DFT results

HSE06@PBE predicts that MgZn5S4Te2 [P3m1] has a calculated energy gap of 1.00 eV.

PW91 predicts that PbMgSSe [R3m] (under 6 GPa) has a calculated energy gap of 1.57 eV.

PBE+D3 gives InTe [Fm-3m] (at 4.5 GPa) a calculated energy gap of 0.00 eV. In experiments on InTe (I4/mcm) at ambient pressure, the band gap is 0.22 eV (polycrystal, optical absorption).

PBE0@PBE gives LaBiAl2O6 [P-3m1] a calculated energy gap of 3.98 eV.

DFT (PBEsol) gives a 2D slab of W2Se3S (+4.8% in-plane biaxial strain) a calculated energy gap of 0.79 eV.

revPBE predicts that BaCaNb2O6 [P4/mmm] (-0.75% isotropic strain within the (110) plane) has a calculated energy gap of 0.00 eV.

GW (G₀W₀@PBE) predicts that Li3PS4 [I-42m] (uniaxial strain ε = +2% along [110]) has a calculated energy gap of 4.53 eV.

r2SCAN+D3(BJ)-ATM gives Ga2AlN3 [P3m1] (ε = +2.4% along [11-20], all other strain components zero) a calculated energy gap of 2.90 eV. As measured, Ga2AlN3 (alloy, P63mc) has a band gap of 4.09 eV (film, photoluminescence peak).

PBE+D3(BJ) predicts that HgZnSeTe [P2] (remark: doubtful: the gap is so narrow that the bands may be crossed or inverted) has a calculated energy gap of 0.08 eV.

HSE06 hybrid DFT predicts that Pb2HgCl6 [I4/mmm] has a calculated energy gap of 1.73 eV.

HSE06 hybrid DFT gives beta-Cu2HgI4 [I-42m] (uniaxial strain ε = -1.2% along [110]) a calculated energy gap of 1.65 eV. In the lab, Cu2HgI4 (I-42m) shows a band gap of 1.96 eV (film, optical measurement).

DFT-LDA predicts that Tl3Mg [P63/mmc] (uniaxial strain ε = +1.5% along [11-20]) has a calculated energy gap of 0.00 eV.

HSE06 hybrid DFT predicts that In3P2Sb [P3m1] (+2% isotropic strain within the (0001) plane) has a calculated energy gap of 0.00 eV.

DFT (PBE) predicts that Mg3ScGaO6 [R3m] (sheared by +2.25% between the [1-100] and [0001] axes) has a calculated energy gap of 2.68 eV.

HSE06@PBE predicts that Ga3AlAs4 [I-42m] (+1% isotropic strain within the (100) plane) has a calculated energy gap of 1.42 eV. In experiments on Ga0.75Al0.25As (alloy, F-43m), the band gap is 1.81 eV (film, 300 K, direct, reflectivity).

DFT (PBEsol) gives TiCo6Ge6 [P6/mmm] (-1% isotropic strain within the (11-20) plane) a calculated energy gap of 0.00 eV.

r2SCAN meta-GGA predicts that Sn2GePb [Pmm2] (sheared by +3.6% between the [010] and [001] axes) has a calculated energy gap of 0.00 eV.

HSE06@PBE gives 2H-WSe2 [P63/mmc] (+3.6% isotropic strain within the (0001) plane) a calculated energy gap of 1.20 eV. Experimentally, unstrained WSe2 (P63/mmc) has a band gap of 1.2 eV (indirect).

DFT (PBEsol) gives Co2Pd2SiGe [P3m1] (-1.5% uniaxial strain along [0001]) a calculated energy gap of 0.00 eV.

DFT (PBEsol) predicts that L21 VFe2Al (uniaxial strain ε = -3% along [001]) has a calculated energy gap of 0.00 eV.

HSE06@PBE predicts that Sn2GeSiO8 [P-4m2] has a calculated energy gap of 4.40 eV.

HSE06@PBE predicts that KLuS2 [R-3m] (+1.5% biaxial strain in the (10-10) plane) has a calculated energy gap of 3.35 eV. In experiments on KLuS2 (R-3m), the optical gap is 4.03 eV (at room temperature, by photoluminescence excitation, on Eu-doped single-crystalline platelets).

DFT (PBEsol) predicts that GeSi2O6 [C2] (uniaxial strain ε = +1.6% along [100]) has a calculated energy gap of 4.66 eV.

HSE06@PBE gives MgCd2O3 [P-3m1] (-1% isotropic strain within the (0001) plane) a calculated energy gap of 1.88 eV.

HSE06 hybrid DFT predicts that NbCl5 [P21/c] has a calculated energy gap of 3.28 eV. When NbCl5 (C2/m) is measured, the band gap is 2.7 eV.

DFT (PBEsol) gives As3Sb [Pm] (uniaxial strain ε = -0.8% along [001]) a calculated energy gap of 0.00 eV.

DFT (PBEsol) predicts that Cd2SSe [Cm] has a calculated energy gap of 0.54 eV.

revPBE gives KY2AgO4 [C2/m] (-2.4% isotropic strain within the (010) plane) a calculated energy gap of 2.31 eV.

DFT (PBEsol) predicts that α-Zr [P63/mmc] (ε = +2% along [11-20], all other strain components zero) has a calculated energy gap of 0.00 eV. Experimentally, unstrained Zr (hexagonal, P63/mmc) has a band gap of 0 eV (a metal, no gap).

DFT (PBE) gives ZrSn2O [Cmmm] a calculated energy gap of 0.00 eV.

DFT (PBEsol) predicts that cuprite (Cu2O) has a calculated energy gap of 0.55 eV. In the lab, it shows a band gap of 2.17 eV (cuprite).

HSE06 hybrid DFT gives PtSTe [P-6m2] a calculated energy gap of 0.00 eV.